Relaxed structures from a DFT study of Br on O's site in La2O3 (Ia-3)

They can include metastable forms and reference structures, such as a clean host or a free molecule. Learned potentials proposed many of the starting structures, and made any amorphous part.

A periodic cell (BrLa32O47, charge +1), relaxed in r2SCAN with forces of up to 0.47 eV/Å left:
80
Lattice="0 0 -11.3787 0 11.3787 0 11.3787 0 0" pbc="T T T"
La 2.847 3.19 -11.356
La 5.681 5.693 -11.377
La 8.507 8.22 -11.364
La 11.372 11.375 -11.363
La 8.457 2.487 -11.33
La 11.371 5.778 -11.311
O 4.109 1.455 -10.259
O 7.255 4.222 -10.192
O 1.59 7.177 -10.215
O 9.795 9.92 -10.236
O 4.546 9.744 -9.968
O 10.202 1.586 -9.913
O 1.135 4.112 -9.911
O 6.856 7.231 -9.905
O 7.134 1.14 -9.819
O 4.217 4.523 -9.781
O 9.908 6.862 -9.757
O 1.461 10.203 -9.803
La 5.725 2.85 -8.905
La 0.002 8.502 -8.889
La 3.222 11.325 -8.589
La 8.808 11.357 -8.568
La 2.523 5.72 -8.541
La 8.231 5.652 -8.51
La 0.023 2.806 -8.188
La 5.688 8.497 -8.224
O 1.557 1.131 -7.369
O 4.695 1.487 -7.256
O 4.242 6.824 -7.254
O 7.13 10.18 -7.279
O 9.946 4.48 -7.193
O 10.126 9.673 -7.244
O 6.874 4.058 -7.12
O 1.143 7.282 -7.119
O 9.825 1.343 -6.878
O 1.666 4.236 -6.901
O 7.292 7.122 -6.868
O 4.108 9.872 -6.864
La 3.194 2.649 -5.988
La 0.014 11.076 -5.984
La 5.754 5.698 -5.668
La 2.867 8.177 -5.685
La 8.505 8.814 -5.691
La 5.699 11.308 -5.683
La 8.58 3.127 -5.634
La 0.032 5.638 -5.618
O 4.161 4.24 -4.576
O 7.265 1.431 -4.517
Br 0.838 2.02 -4.509
O 9.816 7.152 -4.532
O 1.617 9.957 -4.534
O 4.159 1.202 -4.208
O 4.543 7.262 -4.218
O 6.866 9.762 -4.218
O 9.961 10.217 -4.219
O 10.149 4.169 -4.059
O 7.163 4.5 -4.084
O 1.474 6.857 -4.077
La 5.685 2.825 -3.178
La 0.004 8.549 -3.179
La 8.246 11.367 -2.87
La 3.18 5.673 -2.841
La 8.823 5.751 -2.832
La 2.557 11.355 -2.813
La 5.688 8.52 -2.518
La 11.194 3.052 -2.108
O 7.118 6.875 -1.566
O 4.211 10.237 -1.633
O 9.861 1.179 -1.517
O 6.832 1.559 -1.484
O 4.518 4.092 -1.47
O 1.449 4.628 -1.494
O 1.181 9.826 -1.48
O 10.207 7.343 -1.446
O 1.55 1.504 -1.205
O 4.088 7.144 -1.168
O 7.279 9.921 -1.182
O 9.659 4.349 -0.997
La 2.841 8.851 -0.02
La 5.69 11.368 -0.031

A periodic cell (BrLa32O47, atomic moments summing to 0.4 μB), relaxed in r2SCAN with forces of up to 0.16 eV/Å left:
80
Lattice="0 0 -11.3787 0 11.3787 0 11.3787 0 0" pbc="T T T"
La 8.515 8.226 -11.371
La 11.375 11.375 -11.354
La 8.438 2.497 -11.308
La 0.012 5.777 -11.302
O 4.09 1.472 -10.258
O 7.248 4.237 -10.19
O 1.606 7.168 -10.21
O 9.797 9.924 -10.237
O 4.544 9.756 -9.974
O 10.192 1.587 -9.913
O 1.142 4.092 -9.915
O 4.212 4.573 -9.902
O 6.871 7.249 -9.919
O 7.122 1.138 -9.807
O 9.922 6.867 -9.762
O 1.463 10.194 -9.805
La 5.666 2.918 -8.857
La 0.021 8.491 -8.879
La 3.223 11.337 -8.582
La 8.8 11.363 -8.564
La 2.578 5.655 -8.493
La 8.243 5.655 -8.512
La 0.02 2.816 -8.184
La 5.693 8.508 -8.231
O 1.535 1.121 -7.39
O 4.703 1.432 -7.256
O 4.228 6.912 -7.284
O 7.142 10.173 -7.274
O 9.95 4.492 -7.194
O 10.129 9.67 -7.235
O 6.978 4.041 -7.14
O 1.149 7.288 -7.109
O 9.82 1.344 -6.879
O 1.574 4.237 -6.876
O 7.275 7.108 -6.884
O 4.105 9.886 -6.861
La 3.198 2.686 -6.009
La 0.005 11.091 -5.974
La 5.672 5.62 -5.762
La 2.874 8.192 -5.686
La 8.489 8.793 -5.694
La 5.697 11.314 -5.686
La 8.583 3.128 -5.631
La 0.03 5.644 -5.624
O 7.273 1.427 -4.509
Br 0.848 2.037 -4.509
O 4.129 4.226 -4.501
O 9.804 7.16 -4.525
O 1.609 9.969 -4.532
O 4.184 1.185 -4.189
O 4.532 7.253 -4.234
O 6.875 9.761 -4.215
O 9.95 10.218 -4.213
O 10.143 4.184 -4.053
O 7.144 4.495 -4.106
O 1.465 6.875 -4.073
La 5.682 2.829 -3.178
La 11.377 8.551 -3.177
La 3.176 5.68 -2.852
La 8.239 11.372 -2.862
La 8.802 5.751 -2.849
La 2.556 11.373 -2.824
La 5.682 8.525 -2.538
La 11.188 3.037 -2.131
O 7.125 6.899 -1.587
O 4.205 10.243 -1.638
O 9.854 1.175 -1.506
O 6.83 1.567 -1.47
O 4.528 4.102 -1.484
O 1.437 4.624 -1.504
O 1.177 9.826 -1.478
O 10.211 7.338 -1.448
O 1.542 1.5 -1.212
O 4.096 7.16 -1.184
O 7.274 9.929 -1.175
O 9.663 4.342 -1.003
La 5.68 0.006 -0.022
La 2.855 3.198 0
La 5.693 5.701 -0.018
La 2.843 8.845 -0.018

A periodic cell (BrLa64O95, charge +1), relaxed in r2SCAN:
160
Lattice="-11.3787 -11.3787 0 -11.3787 0 -11.3787 0 -11.3787 -11.3787" pbc="T T T"
O -12.963 -12.823 -21.625
O -15.928 -15.48 -21.29
O -18.545 -18.234 -21.171
La -13.949 -11.382 -19.958
La -14.572 -17.062 -19.913
La -17.096 -14.214 -19.594
La -11.338 -8.578 -19.569
O -15.641 -12.534 -18.658
O -9.816 -10.261 -18.738
O -18.057 -21.27 -18.626
O -18.532 -15.903 -18.644
O -12.633 -13.078 -18.617
O -15.949 -18.65 -18.523
O -21.077 -18.538 -18.283
O -12.925 -10.028 -18.259
O -15.493 -15.6 -18.242
La -19.565 -20.116 -17.354
La -11.367 -11.67 -17.354
La -14.238 -19.586 -17.067
La -11.397 -17.046 -17.073
La -19.917 -14.558 -17.063
La -14.281 -13.914 -17.069
La -17.033 -17.021 -17.05
La -11.328 -5.753 -16.994
O -15.498 -21.313 -15.9
O -18.597 -18.513 -15.949
O -12.976 -15.591 -15.901
O -9.761 -12.793 -15.91
O -15.481 -9.925 -15.896
Br -10.545 -9.343 -15.886
O -12.539 -18.644 -15.615
O -18.222 -15.476 -15.592
O -15.907 -12.958 -15.598
O -12.803 -12.532 -15.591
O -7.215 -10.18 -15.577
O -15.597 -18.237 -15.466
O -21.272 -15.919 -15.46
O -9.922 -15.884 -15.479
O -12.609 -7.206 -15.424
La -17.063 -19.92 -14.556
La -11.381 -14.209 -14.558
La -19.568 -17.074 -14.217
La -13.885 -17.07 -14.216
La -14.518 -11.375 -14.245
La -8.825 -11.395 -14.184
La -3.163 -11.386 -14.215
La -13.939 -5.624 -14.214
La -11.377 -19.911 -13.904
La -17.049 -14.231 -13.889
La -5.702 -14.22 -13.894
La -11.55 -8.338 -13.494
O -12.84 -21.595 -12.964
O -9.914 -18.231 -12.969
O -18.519 -12.554 -12.976
O -7.179 -12.498 -12.993
O -15.592 -15.92 -12.949
O -10.208 -12.929 -12.854
O -12.891 -10.2 -12.885
O -9.925 -6.747 -12.865
O -12.522 -15.465 -12.842
O -21.583 -12.963 -12.838
O -15.916 -9.817 -12.846
O -4.536 -9.791 -12.849
O -6.855 -7.289 -12.843
O -12.558 -4.051 -12.818
O -15.444 -12.849 -12.56
O -9.82 -9.876 -12.57
O -12.961 -18.529 -12.539
O -18.636 -15.623 -12.539
O -7.295 -15.589 -12.538
O -4.133 -12.825 -12.53
O -13.08 -7.037 -12.376
La -8.541 -19.591 -11.382
La -17.041 -17.08 -11.368
La -11.374 -17.075 -11.381
La -5.714 -17.05 -11.377
La -14.211 -14.565 -11.366
La -19.894 -13.908 -11.4
La -8.549 -13.892 -11.37
La -17.053 -11.411 -11.407
La -11.389 -11.39 -11.35
La -5.701 -11.357 -11.379
La -2.839 -8.858 -11.386
La -14.254 -3.143 -11.368
La -14.295 -8.891 -11.319
La -8.523 -8.18 -11.348
La -11.384 -5.588 -11.306
O -18.633 -9.934 -10.26
O -9.802 -15.588 -10.226
O -12.955 -12.851 -10.204
O -7.285 -9.904 -10.216
O -4.092 -7.166 -10.194
O -15.516 -7.148 -10.207
O -9.777 -4.215 -10.195
O -10.231 -18.659 -9.921
O -15.878 -15.525 -9.901
O -18.191 -13.018 -9.944
O -6.862 -12.955 -9.931
O -12.54 -9.795 -9.906
O -1.168 -9.788 -9.915
O -10.233 -7.259 -9.903
O -12.829 -15.93 -9.779
O -9.925 -12.541 -9.79
O -15.598 -10.241 -9.801
O -4.247 -10.216 -9.81
O -7.145 -6.848 -9.776
O -12.861 -4.495 -9.768
O -9.9 -1.172 -9.8
La -17.041 -8.531 -8.921
La -11.372 -2.853 -8.905
La -11.381 -14.241 -8.84
La -5.68 -8.534 -8.839
La -8.864 -17.045 -8.555
La -19.52 -11.438 -8.585
La -13.89 -11.394 -8.513
La -8.217 -11.367 -8.53
La -8.855 -5.691 -8.511
La -3.127 -5.732 -8.504
La -11.392 -8.524 -8.197
La -5.658 -2.892 -8.205
O -15.584 -12.58 -7.266
O -9.924 -10.207 -7.276
O -12.865 -6.838 -7.272
O -7.138 -4.559 -7.259
O -1.41 -6.908 -7.191
O -10.239 -15.515 -7.121
O -12.529 -12.96 -7.146
O -6.859 -9.79 -7.147
O -4.469 -7.328 -7.118
O -10.211 -4.058 -7.143
O -7.294 -12.837 -6.853
O -7.246 -1.507 -6.856
O -12.974 -9.914 -6.841
O -9.809 -7.133 -6.838
O -4.077 -4.266 -6.845
La -14.191 -13.922 -5.687
La -11.378 -11.375 -5.683
La -5.707 -11.374 -5.685
La -8.546 -8.856 -5.684
La -5.665 -5.726 -5.682
La -8.496 -3.193 -5.681
La -5.659 -0.073 -5.682
La -2.787 -8.245 -5.623
O -9.794 -12.843 -4.529
O -7.276 -7.156 -4.527
O -1.544 -4.233 -4.535
O -10.22 -9.796 -4.226
O -6.829 -4.121 -4.222
O -4.507 -1.617 -4.217
O -12.835 -12.543 -4.099
O -7.159 -10.213 -4.106
O -4.228 -6.861 -4.093
La -11.367 -14.219 -3.166
La -5.695 -8.538 -3.165
La -8.86 -11.38 -2.849
La -8.21 -5.693 -2.847
O -4.268 -4.49 -1.57
O -6.85 -7.263 -1.459
O -9.794 -9.914 -1.17
La -11.366 -11.368 -0.001

A periodic cell (BrLa64O95, atomic moments summing to 0.4 μB), relaxed in r2SCAN:
160
Lattice="-11.3787 -11.3787 0 -11.3787 0 -11.3787 0 -11.3787 -11.3787" pbc="T T T"
La -22.742 -22.744 -22.75
O -12.96 -12.824 -21.62
O -18.551 -18.188 -21.285
O -15.917 -15.47 -21.299
La -13.951 -11.388 -19.953
La -14.555 -17.062 -19.908
La -17.091 -14.209 -19.596
La -11.348 -8.576 -19.558
O -18.548 -15.821 -18.664
O -9.837 -10.275 -18.744
O -18.046 -21.334 -18.62
O -12.641 -13.093 -18.605
O -15.636 -12.533 -18.642
O -15.824 -18.665 -18.54
O -21.184 -18.545 -18.25
O -15.511 -15.615 -18.253
O -12.939 -10.033 -18.251
La -19.547 -20.074 -17.382
La -11.381 -11.671 -17.342
La -14.223 -19.59 -17.058
La -17.109 -17.109 -17.134
La -11.39 -17.049 -17.064
La -19.915 -14.555 -17.059
La -14.299 -13.942 -17.06
La -11.336 -5.753 -16.993
O -15.486 -21.321 -15.891
O -18.624 -18.535 -15.858
O -12.974 -15.598 -15.896
O -9.769 -12.796 -15.905
O -15.48 -9.93 -15.885
Br -10.531 -9.348 -15.873
O -12.527 -18.636 -15.601
O -18.236 -15.498 -15.599
O -15.915 -12.961 -15.591
O -12.817 -12.543 -15.576
O -7.189 -10.204 -15.552
O -15.606 -18.255 -15.478
O -9.922 -15.879 -15.472
O -21.28 -15.918 -15.447
O -12.62 -7.216 -15.417
La -17.066 -19.925 -14.545
La -11.386 -14.214 -14.548
La -19.57 -17.077 -14.207
La -13.901 -17.076 -14.221
La -14.528 -11.383 -14.23
La -8.82 -11.393 -14.184
La -3.163 -11.385 -14.21
La -13.938 -5.626 -14.209
La -11.38 -19.91 -13.894
La -17.055 -14.248 -13.896
La -5.701 -14.214 -13.893
La -11.565 -8.353 -13.489
O -12.84 -21.597 -12.957
O -9.917 -18.226 -12.97
O -18.519 -12.558 -12.973
O -7.181 -12.499 -12.984
O -15.595 -15.926 -12.939
O -12.903 -10.211 -12.867
O -9.935 -6.761 -12.858
O -12.526 -15.471 -12.834
O -21.584 -12.964 -12.832
O -10.211 -12.938 -12.844
O -15.926 -9.816 -12.835
O -4.53 -9.796 -12.834
O -6.849 -7.293 -12.812
O -12.551 -4.055 -12.814
O -7.295 -15.583 -12.552
O -9.826 -9.883 -12.557
O -12.967 -18.531 -12.533
O -18.63 -15.62 -12.526
O -15.451 -12.857 -12.549
O -4.134 -12.821 -12.52
O -13.085 -7.041 -12.363
La -8.532 -19.584 -11.39
La -11.363 -17.078 -11.362
La -5.703 -17.047 -11.394
La -14.211 -14.571 -11.359
La -19.89 -13.905 -11.394
La -8.553 -13.908 -11.356
La -17.057 -11.399 -11.385
La -5.705 -11.358 -11.372
La -2.839 -8.862 -11.377
La -5.669 -5.703 -11.358
La -14.25 -3.14 -11.369
La -11.394 -11.401 -11.34
La -14.32 -8.89 -11.289
La -8.526 -8.182 -11.345
La -11.38 -5.591 -11.304
O -18.649 -9.923 -10.251
O -9.794 -15.603 -10.215
O -12.958 -12.858 -10.196
O -7.289 -9.903 -10.209
O -4.096 -7.17 -10.188
O -15.527 -7.137 -10.199
O -9.77 -4.218 -10.191
O -10.226 -18.682 -9.914
O -15.879 -15.526 -9.894
O -18.191 -13.017 -9.936
O -6.868 -12.951 -9.93
O -12.542 -9.795 -9.897
O -1.178 -9.799 -9.911
O -10.231 -7.26 -9.895
O -12.828 -15.939 -9.769
O -9.926 -12.55 -9.778
O -15.608 -10.244 -9.781
O -4.252 -10.223 -9.797
O -7.148 -6.85 -9.763
O -12.849 -4.489 -9.771
O -9.901 -1.178 -9.801
La -17.103 -8.466 -8.863
La -11.368 -2.853 -8.901
La -11.368 -14.262 -8.828
La -5.683 -8.538 -8.833
La -19.52 -11.432 -8.572
La -8.816 -17.112 -8.501
La -13.897 -11.394 -8.507
La -8.217 -11.371 -8.523
La -8.852 -5.692 -8.503
La -3.135 -5.737 -8.497
La -11.386 -8.526 -8.191
La -5.66 -2.893 -8.198
O -15.58 -12.596 -7.262
O -9.919 -10.209 -7.271
O -12.825 -6.828 -7.271
O -7.137 -4.564 -7.254
O -1.444 -6.909 -7.184
O -10.239 -15.523 -7.105
O -12.522 -12.967 -7.139
O -6.858 -9.787 -7.141
O -4.484 -7.331 -7.112
O -10.208 -4.058 -7.139
O -7.295 -12.816 -6.84
O -12.961 -9.921 -6.838
O -9.796 -7.134 -6.829
O -4.078 -4.269 -6.838
O -7.247 -1.524 -6.849
La -14.191 -13.922 -5.682
La -11.376 -11.38 -5.681
La -5.706 -11.377 -5.679
La -8.544 -8.859 -5.678
La -5.664 -5.725 -5.676
La -8.498 -3.192 -5.678
La -5.662 -0.07 -5.674
La -2.794 -8.247 -5.62
O -9.795 -12.84 -4.519
O -7.277 -7.155 -4.532
O -1.559 -4.229 -4.518
O -10.224 -9.795 -4.222
O -6.829 -4.118 -4.223
O -4.496 -1.625 -4.208
O -12.832 -12.54 -4.095
O -7.162 -10.216 -4.101
O -4.231 -6.862 -4.086
La -11.368 -14.221 -3.162
La -5.697 -8.542 -3.163
La -8.862 -11.382 -2.842
La -8.209 -5.689 -2.848
O -4.256 -4.472 -1.587
O -6.846 -7.259 -1.491
O -9.799 -9.918 -1.173

A periodic cell (BrLa32O47, charge +1), relaxed in HSE06:
80
Lattice="0 0 -11.3787 0 11.3787 0 11.3787 0 0" pbc="T T T"
La 2.85 3.192 -11.358
La 5.689 5.694 -11.376
La 8.511 8.213 -11.368
La 11.374 11.37 -11.361
La 8.464 2.482 -11.331
La 11.376 5.778 -11.311
O 4.114 1.456 -10.258
O 7.255 4.218 -10.19
O 1.588 7.177 -10.208
O 9.798 9.918 -10.236
O 4.542 9.749 -9.963
O 10.206 1.581 -9.912
O 1.138 4.113 -9.912
O 6.857 7.234 -9.905
O 7.14 1.141 -9.824
O 4.218 4.522 -9.787
O 9.909 6.86 -9.761
O 1.465 10.2 -9.804
La 5.725 2.85 -8.909
La 0 8.503 -8.893
La 3.221 11.332 -8.587
La 8.818 11.356 -8.567
La 2.519 5.709 -8.536
La 8.222 5.657 -8.513
La 0.029 2.804 -8.185
La 5.689 8.498 -8.217
O 1.548 1.123 -7.362
O 4.237 6.829 -7.257
O 7.135 10.179 -7.277
O 4.679 1.501 -7.246
O 9.943 4.476 -7.199
O 10.134 9.682 -7.234
O 6.872 4.065 -7.124
O 1.152 7.286 -7.122
O 9.817 1.351 -6.884
O 1.664 4.234 -6.899
O 7.286 7.121 -6.866
O 4.112 9.877 -6.866
La 3.174 2.637 -5.966
La 0.001 11.088 -5.965
La 5.746 5.699 -5.672
La 2.874 8.173 -5.682
La 8.503 8.815 -5.692
La 5.704 11.31 -5.688
La 8.573 3.139 -5.635
La 0.028 5.647 -5.631
O 4.163 4.235 -4.575
O 7.262 1.434 -4.516
Br 0.832 2.021 -4.501
O 9.816 7.153 -4.532
O 1.609 9.957 -4.534
O 4.161 1.201 -4.203
O 4.547 7.259 -4.213
O 6.867 9.766 -4.22
O 9.95 10.207 -4.208
O 10.151 4.175 -4.071
O 7.158 4.506 -4.089
O 1.476 6.857 -4.087
La 5.691 2.829 -3.181
La 0.005 8.543 -3.184
La 8.233 11.373 -2.865
La 3.184 5.678 -2.842
La 8.832 5.743 -2.837
La 2.552 11.35 -2.812
La 5.689 8.525 -2.512
La 11.206 3.037 -2.127
O 7.12 6.876 -1.568
O 4.205 10.238 -1.629
O 9.861 1.176 -1.512
O 6.829 1.561 -1.478
O 4.518 4.101 -1.472
O 1.451 4.622 -1.495
O 1.183 9.822 -1.481
O 10.206 7.335 -1.45
O 1.551 1.499 -1.206
O 4.096 7.146 -1.166
O 7.276 9.919 -1.181
O 9.682 4.334 -1.012
La 2.842 8.853 -0.017
La 5.688 11.367 -0.032

A periodic cell (BrLa32O47, net moment 1 μB), relaxed in HSE06 with forces of up to 0.15 eV/Å left:
80
Lattice="0 0 -11.3787 0 11.3787 0 11.3787 0 0" pbc="T T T"
La 2.857 3.198 -11.376
La 8.519 8.214 -11.375
La 11.372 11.369 -11.355
La 8.441 2.488 -11.303
La 0.015 5.771 -11.299
O 4.094 1.468 -10.254
O 7.241 4.231 -10.187
O 1.602 7.165 -10.208
O 9.801 9.916 -10.237
O 4.541 9.761 -9.964
O 10.194 1.577 -9.912
O 1.147 4.091 -9.908
O 4.212 4.571 -9.9
O 6.873 7.249 -9.918
O 7.13 1.131 -9.807
O 9.927 6.864 -9.762
O 1.464 10.194 -9.808
La 5.662 2.915 -8.857
La 0.026 8.489 -8.882
La 3.223 11.336 -8.574
La 8.812 11.353 -8.564
La 2.577 5.644 -8.486
La 8.236 5.654 -8.513
La 0.022 2.809 -8.181
La 5.695 8.503 -8.224
O 1.532 1.116 -7.372
O 4.223 6.914 -7.281
O 7.148 10.167 -7.272
O 4.693 1.437 -7.248
O 9.95 4.488 -7.2
O 10.139 9.671 -7.226
O 6.972 4.047 -7.143
O 1.152 7.285 -7.109
O 9.817 1.343 -6.882
O 1.571 4.231 -6.872
O 7.272 7.106 -6.882
O 4.114 9.885 -6.857
La 3.194 2.682 -6
La 11.369 11.093 -5.959
La 5.665 5.617 -5.762
La 2.874 8.189 -5.687
La 8.492 8.795 -5.693
La 5.702 11.318 -5.69
La 8.578 3.138 -5.638
La 0.027 5.648 -5.636
O 7.274 1.428 -4.506
Br 0.855 2.024 -4.501
O 4.133 4.221 -4.495
O 9.806 7.156 -4.525
O 1.601 9.969 -4.528
O 4.188 1.176 -4.181
O 4.528 7.251 -4.232
O 6.875 9.761 -4.219
O 9.943 10.205 -4.2
O 10.151 4.176 -4.063
O 7.144 4.493 -4.11
O 1.468 6.869 -4.08
La 5.686 2.829 -3.178
La 0 8.541 -3.18
La 8.818 5.739 -2.853
La 8.229 11.37 -2.857
La 3.184 5.681 -2.845
La 2.561 11.351 -2.813
La 5.689 8.516 -2.536
La 11.192 3.032 -2.129
O 7.131 6.889 -1.586
O 4.208 10.234 -1.63
O 9.852 1.173 -1.502
O 6.827 1.564 -1.463
O 4.531 4.105 -1.48
O 1.439 4.618 -1.497
O 1.179 9.816 -1.474
O 10.215 7.326 -1.449
O 1.543 1.492 -1.216
O 4.105 7.162 -1.18
O 7.27 9.921 -1.174
O 9.675 4.331 -1.008
La 5.684 0.002 -0.017
La 5.692 5.701 -0.012
La 2.848 8.845 -0.01

A periodic cell (BrLa32O47, charge +1), relaxed in DD-RSH-CAM:
80
Lattice="0 0 -11.3787 0 11.3787 0 11.3787 0 0" pbc="T T T"
La 2.851 3.196 -11.359
La 8.512 8.208 -11.369
La 11.374 11.368 -11.359
La 8.465 2.477 -11.33
La -0.001 5.777 -11.31
O 4.118 1.458 -10.254
O 7.254 4.217 -10.189
O 1.584 7.176 -10.205
O 9.799 9.917 -10.233
O 4.537 9.753 -9.962
O 10.204 1.577 -9.911
O 1.143 4.114 -9.912
O 6.859 7.234 -9.906
O 7.141 1.143 -9.826
O 4.22 4.519 -9.793
O 9.909 6.862 -9.765
O 1.465 10.195 -9.805
La 5.726 2.85 -8.914
La 11.377 8.501 -8.896
La 3.222 11.335 -8.587
La 8.823 11.356 -8.567
La 2.516 5.706 -8.536
La 8.217 5.66 -8.514
La 0.032 2.802 -8.182
La 5.688 8.5 -8.213
O 1.546 1.121 -7.362
O 4.236 6.834 -7.255
O 7.135 10.177 -7.275
O 4.675 1.508 -7.245
O 9.944 4.472 -7.196
O 10.136 9.684 -7.232
O 6.875 4.071 -7.127
O 1.157 7.283 -7.123
O 9.819 1.35 -6.89
O 1.665 4.234 -6.903
O 7.283 7.123 -6.869
O 4.115 9.88 -6.869
La 3.177 2.636 -5.964
La 11.372 11.085 -5.962
La 5.746 5.701 -5.673
La 2.875 8.17 -5.683
La 8.501 8.819 -5.692
La 5.705 11.312 -5.689
La 8.57 3.146 -5.635
La 0.027 5.648 -5.633
O 4.169 4.235 -4.576
O 7.261 1.435 -4.512
Br 0.826 2.026 -4.504
O 9.816 7.152 -4.529
O 1.603 9.956 -4.53
O 4.164 1.205 -4.204
O 4.544 7.257 -4.213
O 6.868 9.768 -4.221
O 9.947 10.199 -4.208
O 10.147 4.179 -4.072
O 7.158 4.506 -4.093
O 1.476 6.858 -4.091
La 5.692 2.829 -3.185
La 0.005 8.54 -3.188
La 8.226 11.375 -2.863
La 3.188 5.681 -2.842
La 8.838 5.742 -2.837
La 2.55 11.344 -2.808
La 5.689 8.525 -2.509
La 11.206 3.037 -2.123
O 7.121 6.88 -1.567
O 4.202 10.235 -1.626
O 9.86 1.178 -1.505
O 6.83 1.558 -1.478
O 4.516 4.106 -1.474
O 1.452 4.618 -1.49
O 10.203 7.33 -1.451
O 1.187 9.822 -1.481
O 1.548 1.496 -1.207
O 4.099 7.147 -1.169
O 7.272 9.918 -1.182
O 9.689 4.329 -1.015
La 5.69 5.695 0.001
La 2.841 8.856 -0.015
La 5.687 11.367 -0.031

A periodic cell (BrLa32O47, net moment 1 μB), relaxed in DD-RSH-CAM with forces of up to 0.15 eV/Å left:
80
Lattice="0 0 -11.3787 0 11.3787 0 11.3787 0 0" pbc="T T T"
La 2.857 3.204 -11.376
La 8.519 8.212 -11.376
La 11.372 11.364 -11.356
La 8.445 2.476 -11.302
La 0.018 5.77 -11.298
O 4.102 1.474 -10.25
O 7.241 4.227 -10.185
O 1.596 7.165 -10.208
O 9.801 9.915 -10.233
O 4.536 9.765 -9.963
O 10.196 1.57 -9.91
O 1.152 4.092 -9.906
O 4.214 4.568 -9.903
O 6.872 7.249 -9.921
O 7.134 1.132 -9.811
O 9.925 6.864 -9.768
O 1.465 10.188 -9.807
La 5.664 2.918 -8.861
La 0.022 8.486 -8.888
La 3.226 11.343 -8.574
La 8.814 11.355 -8.565
La 2.573 5.641 -8.484
La 8.228 5.657 -8.514
La 0.025 2.807 -8.174
La 5.692 8.507 -8.22
O 1.532 1.116 -7.376
O 4.225 6.918 -7.279
O 7.146 10.165 -7.268
O 4.695 1.441 -7.248
O 9.95 4.485 -7.198
O 10.143 9.674 -7.223
O 6.98 4.054 -7.144
O 1.158 7.279 -7.113
O 9.818 1.341 -6.889
O 1.573 4.233 -6.876
O 7.268 7.109 -6.886
O 4.115 9.889 -6.859
La 3.208 2.686 -6.006
La 11.361 11.093 -5.955
La 5.668 5.617 -5.763
La 2.877 8.181 -5.687
La 8.486 8.8 -5.691
La 5.702 11.319 -5.687
La 8.575 3.143 -5.638
La 0.029 5.648 -5.637
O 7.274 1.428 -4.501
Br 0.849 2.034 -4.5
O 4.141 4.224 -4.495
O 9.803 7.156 -4.521
O 1.598 9.965 -4.526
O 4.191 1.184 -4.186
O 4.526 7.248 -4.228
O 6.873 9.76 -4.216
O 9.941 10.197 -4.202
O 10.144 4.181 -4.065
O 7.147 4.49 -4.113
O 1.467 6.87 -4.085
La 5.685 2.829 -3.183
La 0.001 8.538 -3.183
La 8.823 5.74 -2.852
La 8.222 11.371 -2.856
La 3.186 5.681 -2.848
La 2.556 11.351 -2.811
La 5.686 8.519 -2.523
La 11.192 3.028 -2.132
O 7.13 6.894 -1.586
O 4.201 10.236 -1.625
O 9.851 1.174 -1.497
O 6.83 1.562 -1.463
O 4.527 4.11 -1.483
O 1.439 4.611 -1.492
O 1.185 9.815 -1.475
O 10.21 7.322 -1.449
O 1.539 1.488 -1.213
O 4.106 7.159 -1.182
O 7.267 9.922 -1.175
O 9.682 4.322 -1.014
La 5.685 0.003 -0.015
La 5.692 5.7 -0.013
La 2.845 8.847 -0.008
